Calculated properties

According to DFT (r2SCAN), Ca3Sc2Ti3O12 (space group Ia-3d) has a volume per atom of 12.7 A^3/atom.
At the r2SCAN+rVV10 level, Na4Tl15Te20 (space group C2) shows a ΔH_f of -0.33 eV per atom.
According to r2SCAN+rVV10, TiO(SeO3) (space group P21/c) has a volume per atom of 12.6 A^3/atom.
At the DFT (r2SCAN) level, Li₂SrHg (space group Fm3̄m) shows a mass per unit volume of 5.23 g/cm^3, an energy relative to competing phases of 118 meV atom⁻¹, a cohesion energy of 1.54 eV per atom and a DOS at the Fermi level of 0.80 per eV per atom.
Measurements on ZnIn2Se4 (I-4) find a band gap of 1.82 eV (defect chalcopyrite, 298 K). According to derived from HSE06 and from r2SCAN's bands fitted to HSE06's (with spin-orbit coupling), ZnIn₂Se₄ (space group I4̄) (temperature: 300, bands: hse06, carriers: holes, doping: 19) has a theoretical electronic band gap E_g with SOC included of 1.82 eV.
According to r2SCAN+rVV10, Cs₂Br₅Cl (space group P2₁/m) has a mass per unit volume of 3.97 g/cm^3, an energy relative to competing phases of 0 meV atom⁻¹ and a cohesion energy of 2.45 eV per atom.
According to an independent-particle absorption spectrum (r2SCAN, shifted to HSE06's gap), SrGaAsO (space group R3m) (remark: by direct transitions alone, 0.10 eV above the indirect gap) has an optical absorption edge taken at α = 1 μm⁻¹ of 2.04 eV.
At the DFT (r2SCAN) level, KOCN (space group R3̄m) shows a volume per atom of 19.8 A^3/atom.
According to Boltzmann equation in PET-MAD, on a structure that the potential relaxed and DFT didn't, K₂ThO₃ (space group C2/m) (temperature: 300) has a direction-averaged lattice thermal conductivity at 300 K from the phonon BTE with a machine-learning interatomic potential of 1.25 W m⁻¹ K⁻¹, a lattice thermal conductivity (LTC) along the highest-LTC direction, MLFF-based BTE, 300 K of 1.60 W m⁻¹ K⁻¹, a min. principal κ_L (300 K, BTE, MLIP) of 0.97 W m⁻¹ K⁻¹, a ratio of maximum to minimum directional lattice thermal conductivity at 300 K from the Boltzmann transport equation with a machine learning interatomic potential of 1.65, an average lattice thermal conductivity without isotope scattering at 300 K from the Boltzmann transport equation with a machine-learned interatomic potential of 1.25 W m⁻¹ K⁻¹ and a mean frequency-normalised phonon linewidth at 300 K from MLIP-based Boltzmann transport of 6.4 %.
At the vdW-DF3-opt2 level, LiHCO₂·H₂O (space group Amm2) shows a mass per unit volume of 1.49 g/cm^3 and an energy relative to competing phases of 89 meV atom⁻¹.
According to r2SCAN+rVV10, MgCuP (space group Pnma) has a main component V_zz of the copper EFG tensor of 0.62 10²¹ V/m², a η_Q(Cu) of 0.26, a nuclear quadrupole resonance (NQR) frequency of copper-63 of 1.66 MHz and a C_Q(⁶³Cu) of 3.27 MHz.
Measurements on LaOS (Cmce) find an optical gap of 2.56 eV (the onset of absorption within the sulphur pairs, at an unstated temperature, by diffuse reflectance, on a powder). According to DFT (r2SCAN), LaOS (space group Cmce) has a theoretical bandgap energy of 1.83 eV.
According to DFT (r2SCAN), CaRh2As2 (space group I4/mmm) (remark: the magnetic order is undecided) has a largest atomic magnetic moment of 0.31 Bohr magnetons, a volume magnetization μ_0M of 0.00 T, a magnitude of the spin polarisation P at the Fermi energy of 0.0 % and an energy change from FM to the most stable non-FM ordering of -3 meV per magnetic atom.
Experimentally, TeO2 (paratellurite, P41212) has a density of 5.9 g/cm³ (single crystal, 293 K). At the DFT-PBEsol level, TeO₂ (space group P4̄2₁m) shows a mass per unit volume of 5.19 g/cm^3.
At the time-dependent LDA level, WRu3B8 (space group Pmm2) shows a main EELS peak energy (TDDFT) of 27.1 eV.
At the r2SCAN+rVV10 level, MoPo₂Se₂ (space group P6̄m2) shows a mass per unit volume of 8.04 g/cm^3, a cohesion energy of 3.57 eV per atom and a DOS at the Fermi level of 0.333 per eV per atom.
According to DFT (r2SCAN), Sr3Ga2Se6 (space group C2/c) has an ε_∞ (r2SCAN) of 5.53.
According to DFT (r2SCAN), CsKCl₂F₂ (space group I4mm) has a static dielectric constant of 6.9.
According to r2SCAN+rVV10, Sr2CuSbBr2 (space group R3m) has a mass per unit volume of 4.67 g/cm^3, an energy relative to competing phases of 42 meV atom⁻¹ and a cohesion energy of 3.88 eV per atom.
According to hybrid DFT (HSE06), Na₂Li(SH)₃ (space group Cm) has a theoretical minimum direct energy gap of 4.65 eV.
According to PET-OMAD, Reuss's bound at 300 K (on a structure that the potential relaxed and DFT didn't), CsCaOs₄P₄ (space group P4/mmm) has a MLIP-predicted bulk modulus (Reuss average) at 300 K of 62 GPa.
According to DFT (r2SCAN), PdGeS (space group P2₁3) has an electronic dielectric constant of 25.64, a lowest optical phonon frequency at Γ of 114 cm-1 and a maximum zone-center phonon frequency with LO-TO splitting of 339 cm-1.
In the lab, TiS2 (P-3m1) shows a density of 3.22 g/cm³ (approximate). According to r2SCAN+D4, 1T-TiS₂ has a mass per unit volume of 3.18 g/cm^3 and an energy relative to competing phases of -28 meV atom⁻¹.
At the DFT (r2SCAN) level, BaAl₂H₂ (space group P3̄m1) shows a ΔH_f of -0.43 eV per atom.
At the r2SCAN+rVV10 level, ScBC (space group P6₃/mmc) shows a ΔH_f of -0.69 eV per atom.
According to DFT (r2SCAN), BaCa₂H₆ (space group P6̄2m) has a theoretical minimum direct energy gap of 3.57 eV.
According to PBEsol, for the best-conducting or the mean polarisation, Ba2HgTe (space group Fm-3m) (wavelength: 800, thickness: 10) has a lowest plasmon energy for the most conductive or the average polarisation of 1.98 eV.
According to DFT (r2SCAN), ThCo₂Ir₃ (space group P6/mmm) has a ΔH_f of -0.40 eV per atom.
According to r2SCAN+rVV10, CsKTeS2 (space group Cmc21) has a volume per atom of 32.7 A^3/atom.
According to hybrid DFT (HSE06), GePBr7 (space group R3m) has a theoretical minimum direct energy gap of 2.90 eV.
At the r2SCAN+rVV10 level, WI4F2 (space group C2/m) (element: I) shows a main component V_zz of the iodine EFG tensor of 35.58 10²¹ V/m², a η_Q(I) of 0.31, a ¹²⁷I NQCC of 591.9 MHz and a highest ¹²⁷I NQR frequency of 174.3 MHz.
At the r2SCAN, from the Fermi surface level, TiFeGe (space group P-62m) shows an average Drude plasma frequency of 2.10 eV.